Simulation summary

- Al2Ga2SiO8 (No. 8), Ge incorporated on the Al sublattice (6-fold site), substitution level 1/4: DFT (PBE) unit-cell edge length a 12.47 Å, lattice parameter b 2.960 Å, unit cell dimension c 9.380 Å, mean dopant-site bond length (CN = 6) 2.071 Å, volume change per atom 3.625 %
- ordered PbS0.5Se0.5 (No. 123), As incorporated on the S sublattice, 10% As doping: DFT (PBEsol) unit-cell edge length a 4.238 Å, unit cell dimension c 6.018 Å, mean dopant-site bond length (CN = 6) 2.963 Å, volume change per atom -0.288 %
- ordered PbS0.8Te0.2 (No. 87): DFT (PBEsol) unit-cell edge length a 9.491 Å, unit cell dimension c 6.043 Å, density ρ 7.881 g cm⁻³, average nearest-neighbor distance ⟨d_NN⟩ 2.915 Å, shortest nearest-neighbor distance 2.890 Å
- Al2NiCo (No. 123): DFT (PBE) unit-cell edge length a 2.898 Å, unit cell dimension c 5.690 Å, density ρ 5.961 g cm⁻³, average nearest-neighbor distance ⟨d_NN⟩ 2.488 Å, shortest nearest-neighbor distance 2.481 Å
- Y2ScAlN4 (R3m): DFT (PBE) unit-cell edge length a 3.281 Å, unit cell dimension c 31.82 Å, density ρ 5.136 g cm⁻³, average nearest-neighbor distance ⟨d_NN⟩ 2.290 Å, shortest nearest-neighbor distance 2.194 Å
- NbAg3Se4 (No. 215), Sb incorporated on the Se sublattice, substitution level 1/16: r2SCAN meta-GGA unit-cell edge length a 6.203 Å, mean dopant-site bond length (CN = 4) 2.717 Å, volume change per atom 0.290 %
- MgCaSi (No. 62): DFT (PBEsol) unit-cell edge length a 7.391 Å, lattice parameter b 4.406 Å, unit cell dimension c 8.226 Å, density ρ 2.293 g cm⁻³, average nearest-neighbor distance ⟨d_NN⟩ 2.838 Å, shortest nearest-neighbor distance 2.724 Å; vs experimental value: a = 7.441, b = 4.41, c = 8.292 Å (100 K, diffraction, on the paper's own axes)
- CoTi (No. 221): DFT (PBEsol) (remark: doubtful) unit-cell edge length a 2.939 Å, density ρ 6.987 g cm⁻³, average nearest-neighbor distance ⟨d_NN⟩ 2.545 Å, shortest nearest-neighbor distance 2.545 Å; vs experimental value: a = 2.986 Å (CsCl type)
- MoTiN2 (No. 174): DFT (PBEsol) unit-cell edge length a 5.060 Å, unit cell dimension c 5.530 Å
- ordered In0.8Al0.2P0.6As0.4 (No. 160): DFT (PBE) unit-cell edge length a 4.211 Å, unit cell dimension c 51.57 Å, density ρ 4.585 g cm⁻³, average nearest-neighbor distance ⟨d_NN⟩ 2.538 Å, shortest nearest-neighbor distance 2.375 Å
- CdZn4Se5 (Cm): DFT (PBEsol) unit-cell edge length a 7.000 Å, lattice parameter b 4.041 Å, unit cell dimension c 16.78 Å
- ordered Sr0.5Ca0.5AlO3 (No. 123): DFT (PBE) unit-cell edge length a 5.370 Å, unit cell dimension c 3.790 Å
- ordered Ge1.5Si1.5N4 (No. 174), Ga incorporated on the Ge sublattice, substitution level 1/6: DFT (PBEsol) unit-cell edge length a 7.860 Å, unit cell dimension c 2.995 Å, mean dopant-site bond length (CN = 4) 1.882 Å, volume change per atom 0.888 %
- ordered Mg0.25Cd0.75O (No. 215), Y incorporated on the Cd sublattice, 16.7% Y doping: DFT (PBEsol) unit-cell edge length a 4.966 Å, mean dopant-site bond length (CN = 4) 2.149 Å, volume change per atom 1.769 %
- HgTe, film, in (110) orientation,, approximately 7 Å thick: DFT (PBE) unit-cell edge length a 4.699 Å, lattice parameter b 6.645 Å, average nearest-neighbor distance ⟨d_NN⟩ 2.825 Å, vertical height h between the lowest and highest atoms 5.059 Å
- rutile TiO2, P incorporated on the O sublattice, substitution level 1/16: DFT (PBEsol) unit-cell edge length a 4.789 Å, unit cell dimension c 2.962 Å, mean dopant-site bond length (CN = 3) 2.363 Å, volume change per atom 8.989 %